When TiSe₂I₂ in C2/m, No. 12 is calculated with rVV10, the volume is 30.5 Å³/atom. When WC-type niobium nitride in P6̄m2, No. 187 (biaxially strained by -2% in the (101̄0) plane) is calculated with DFT (r2SCAN), the volume is 10.6 Å³/atom. Experiment gives unstrained NbN (P-6m2) a volume of 10.44 Å³/atom (diffraction). We ran BEEF-vdW on Ca₂ScNbO₆ in Fm3̄m, No. 225 and found that its volume is 13.2 Å³/atom. We ran hybrid DFT (HSE06) on Hf2V in P4/nmm and found that its volume is 19.7 Å³/atom. When Pb₇S₂SeTe₄ in R3m, No. 160 is calculated with vdW-DF3-opt1, the volume is 30.7 Å³/atom. When NiAuSn in I4/mmm, No. 139 (uniaxial [100] strain of +1.5%) is calculated with SevenNet-0 (machine-learned potential), the volume is 17.9 Å³/atom. When GaBP2 in P-4m2 (+1.6% uniaxial strain along [100]) is calculated with PET-OMat-S (machine-learned potential), the volume is 16.1 Å³/atom. We ran HSE03 on KHSe in R3m, No. 160 and found that its volume is 26.5 Å³/atom. We ran optB88-vdW on ScInS₃ in P2₁/m, No. 11 and found that its volume is 24.0 Å³/atom. We ran PET-MAD-S 1.6 (machine-learned potential) on Cd₈S₅Te₃ in P3m1, No. 156 and found that its volume is 28.7 Å³/atom. We ran mBEEF on Pd₄Cu₂InSn in Cmmm, No. 65 and found that its volume is 15.1 Å³/atom. When MnNi₅ in Cmmm, No. 65 is calculated with MEAM (force field), the volume is 11.2 Å³/atom.